Calculated properties

crystal & space group & expt. & method & result \\
\hline
cubic NaBaFeH$_6$ & F$\bar{4}$3m & - & r2SCAN & mean Bader charge (Na) 0.87 e; mean Bader charge (Ba) 1.46 e; mean Bader charge (Fe) 0.65 e; mean Bader charge (H) -0.50 e \\
rhombohedral BaNiIr$_2$ & R3m & - & r2SCAN & elastic constant (C11) 268 GPa; elastic constant (C12) 124 GPa; elastic constant (C13) 20.2 GPa; elastic constant (C33) 143 GPa; elastic constant (C44) 10.5 GPa; elastic constant (C14) 6.7 GPa \\
orthorhombic UMnAl$_2$ & Cmcm & - & r2SCAN & states at the Fermi level per eV per atom of its element (U 6d) 0.47; states at the Fermi level per eV per atom of its element (U 5f) 2.25; states at the Fermi level per eV per atom of its element (Mn 3d) 0.33; states at the Fermi level per eV per atom of its element (Al 3p) 0.14 \\
hexagonal CaLa$_5$ & P$\bar{6}$2m & - & r2SCAN & resistivity times mean free path along worst axis 35.6 ×10⁻¹⁶ Ω m² \\
hexagonal NbCoZn & P$\bar{6}$2m & - & r2SCAN & electrons per atom (filled shells, Nb 4d) 4.6; band centre from the Fermi level (filled shells, Nb 4d) -2.46 eV; electrons per atom (filled shells, Co 3d) 7.9; band centre from the Fermi level (filled shells, Co 3d) -2.12 eV; electrons per atom (filled shells, Zn 3d) 9.9; band centre from the Fermi level (filled shells, Zn 3d) -7.30 eV \\
orthorhombic Ti$_4$InN & Cmcm & - & r2SCAN & magnetisation 0.036 T; spin polarisation at Fermi level -1 % \\
monoclinic SrFe$_2$O$_4$ & P2$_1$/c & - & r2SCAN + spin-orbit coupling & magnetic anisotropy constant 0.071 MJ/m³; magnetic anisotropy energy 0.022 meV per magnetic atom \\
tetragonal HfIr$_2$Zn & P4/mmm & - & r2SCAN & nearest neighbours (Ir–Zn) 2.68 Å; nearest neighbours (Hf–Ir) 2.76 Å \\
monoclinic LiCo$_2$P$_3$O$_{10}$ & P2$_1$/m & volume = 10.77 Å³/atom (293 K, diffraction) & r2SCAN+U & volume 10.9 Å³/atom \\
tetragonal CoGaAlO$_4$ & P4$_1$22 & - & r2SCAN+U & energy of formation -2.33 eV/atom \\
cubic CaMgZnGa & F$\bar{4}$3m & - & r2SCAN & nearest neighbours (Ca–Ga) 2.99 Å; nearest neighbours (Ca–Zn) 2.99 Å; nearest neighbours (Mg–Zn) 2.99 Å \\
tetragonal MgMn$_2$RuC & P4/mmm & - & r2SCAN & reflectance (450 nm) 49 %; reflectance (550 nm) 48 %; reflectance (633 nm) 47 %; reflectance (650 nm) 48 % \\